Calculated properties

r²SCAN gives Sr5SSe4 (I4/mmm) a hole effective mass mh* harmonically averaged over directions of 0.495 m0. PBEsol predicts that MoRh3Zn2 (P4/mmm) has a lowest zone-center optical phonon frequency (negative if imaginary) of 102.6 1/cm. M06-SX gives CdMg2O4Zn (P-4m2) (-1% axial strain in the [001] direction) a calculated band gap of 3.2 eV. MACE-MPA-0 (machine-learned potential) predicts that CaO6OsRu (P312) has a lowest zone-center optical phonon frequency (negative if imaginary) of 106.2 1/cm. vdW-DF3-opt1 gives SeSiZr3 (Cmcm) (ε_biax = +1.6% in the (001) plane) a volume of 21 Å³/atom. PBEsol gives MoWZr (I4mm) a Debye temperature ΘD from the average sound velocity of 355.2 K. PET-OMAD-S (machine-learned potential) gives TaZrWMo (F-43m) a bulk modulus B0 of 182 GPa. optB88-vdW predicts that Mg3Se5Zn2 (I-4m2) (+2% axial strain in the [110] direction) has a volume of 26 Å³/atom. r²SCAN predicts that MgSe2Zn (I-42d) has a hole effective mass mh* harmonically averaged over directions of 0.419 m0 and a total-energy difference E − E_P-4m2 of -4.21 meV per atom. HSEsol predicts that Mg6Ir2Rh (P-3m1) has a calculated band gap of 0.0 eV. HSE06 gives ilmenite LiNbO3 (strained +1.5% in shear between [1-100] and [11-20]) (remark: without LO-TO splitting) a maximum zone-center phonon frequency (no LO-TO splitting) of 810 1/cm. In the lab, unstrained LiNbO3 (R-3) shows a highest zone-centre phonon of 738 cm⁻¹ (powder, Raman scattering). HSE06+D3 gives Cl2H5N (Imm2) (remark: without LO-TO splitting) a maximum zone-center phonon frequency (no LO-TO splitting) of 3344 1/cm. SevenNet-0 (machine-learned potential) gives Rh2Ga2Ge (P-3m1) a bulk modulus B0 of 152 GPa. LAK gives CrIn4 (Im-3m) a density of states within about 0.2 eV of the Fermi energy of 0.142 states/eV per atom. r²SCAN predicts that Zn3S2Se (R3m) has a static k value of 9. MACE-MPA-0 (machine-learned potential) predicts that Heusler Co2GaMn (Fm-3m) (+0.8% axial strain in the [110] direction) has a total energy per atom referenced to zero strain of 0.576 meV per atom and a uniaxial stress (+ tensile, − compressive) of 1.953 GPa. HSE06 gives Sr2LaBiO6 (R-3) an E_form of -2.4 eV atom⁻¹. PBEsol gives Au3MgTi2 (P4/mmm) an E_form of -0.5 eV atom⁻¹. r²SCAN+D3(BJ) gives Br3ClV (Pmn21) (under 1 GPa) a volume of 30 Å³/atom. PBEsol gives BaRh2Sn (R-3m) (remark: without LO-TO splitting) a maximum zone-center phonon frequency (no LO-TO splitting) of 218 1/cm. WC predicts that F6NiPt (R-3) has a largest local spin magnetic moment μ_spin of 1.650 μ_B. HSE06 predicts that GeIrRuTi (I-4m2) has an E_form of -0.8 eV atom⁻¹. PBEsol predicts that ClKLi2Se (I4mm) has a volume of 23 Å³/atom. PBEsol gives Al2Na2SSe3 (C2) (remark: without LO-TO splitting) a maximum zone-center phonon frequency (no LO-TO splitting) of 425 1/cm.